Computed values

Q: What does PBEsol give for HfZrN in Cmmm (-2% uniaxial strain along [010])?
A: The density of electronic states g(E) within roughly 0.2 eV on either side of the Fermi level is 0.458 states/eV per atom, the strain energy per atom is 6.277 meV per atom and the longitudinal stress in uniaxial tension (+) or compression (−) is -6.622 GPa.

Task: estimate the HSE06@PBE result for GaAlN2 in P3m1 (-1.2% biaxial strain in the (0001) plane).
Answer: calculated bandgap energy 3.90 eV

Task: estimate the PBEsol result for Mg2CdZn3O6 in No. 156 (-1.2% biaxial strain in the (11-20) plane).
Answer: hole eff. mass (directional harmonic avg.) 1.129 m_0, strain energy per atom 2.781 meV per atom and average in-plane normal stress (+ tensile, − compressive) -3.697 GPa

Q: What does HSE03 give for BN in P63/mmc (+3.6% biaxial strain in the (0001) plane)?
A: The calculated E_g (direct) is 4.386 eV.
Measurements on BN (hexagonal layered, P63/mmc) find a smallest direct gap of 6.36 eV (film, 300 K, photocurrent excitation spectroscopy).

Q: What does WC give for CuZnS2 in No. 156 (+1% biaxial strain in the (0001) plane)?
A: The density of electronic states g(E) within roughly 0.2 eV on either side of the Fermi level is 0.468 states/eV per atom and the ⟨v_F⟩ is 3.958 10⁵ m/s.

Q: What does revPBE+D3(BJ) give for Cd4SSeTe2 in Pm (remark: doubtful: the gap is so narrow that the bands may be inverted)?
A: The hole eff. mass (directional harmonic avg.) is 0.137 m_0.

Q: What does LDA (VWN) give for ζ-CrZn13?
A: The calculated bandgap energy is 0.00 eV.

Q: What does SevenNet-l3i5 (machine-learned potential) give for Pr2TiAlO6 in No. 148 (-1% uniaxial strain along [0001])?
A: The strain energy per atom is 0.734 meV per atom and the longitudinal stress in uniaxial tension (+) or compression (−) is -2.049 GPa.

Q: What does optB88-vdW give for PtCoO2 in No. 166 (remark: doubtful)?
A: The density of electronic states g(E) within roughly 0.2 eV on either side of the Fermi level is 0.184 states/eV per atom.

Q: What does PBEsol give for ordered Ga0.2Al0.8As in No. 160 (-1.2% uniaxial strain along [0001])?
A: The average Poisson strain is 0.256 %.

Task: estimate the PBE+D3(BJ) result for ordered Hf0.5Zr0.5S2 in No. 164 (-2.4% biaxial strain in the (0001) plane).
Answer: volume 20.8 Å³/atom

Task: estimate the MACE-MPA-0 (machine-learned potential) result for ScPb2AsO6 in No. 225.
Answer: ΔH_f -1.91 eV per atom